{"compound": "NiCd", "space_group": "P4/mmm", "method": "r2SCAN meta-GGA", "volume [Å³ per atom]": 15, "measured": "NiCd (Fd-3m): volume 15.39 Å³/atom (diffraction)"}
{"compound": "RbLiCrO4", "space_group": "P31c", "method": "r2SCAN meta-GGA", "volume [Å³ per atom]": 16, "measured": "RbLiCrO4 (P63): volume 16.92 Å³/atom (diffraction)"}
{"compound": "ScCo6Ge6", "space_group": "P6/mmm", "method": "r2SCAN meta-GGA", "volume [Å³ per atom]": 13}
{"compound": "ScCuSi", "space_group": "Pnma", "method": "r2SCAN meta-GGA", "volume [Å³ per atom]": 16}
{"compound": "Hf2Mn3Ir", "space_group": "R-3m", "method": "r2SCAN meta-GGA", "volume [Å³ per atom]": 16}
{"compound": "Hf3Te2", "space_group": "I4/mmm", "method": "r2SCAN+rVV10", "volume [Å³ per atom]": 25}
{"compound": "B2 AgCd", "method": "r2SCAN meta-GGA", "volume [Å³ per atom]": 19, "measured": "volume 18.46 Å³/atom (diffraction)"}
{"compound": "RbLiHgTe2", "space_group": "I-4m2", "method": "r2SCAN+rVV10", "volume [Å³ per atom]": 32}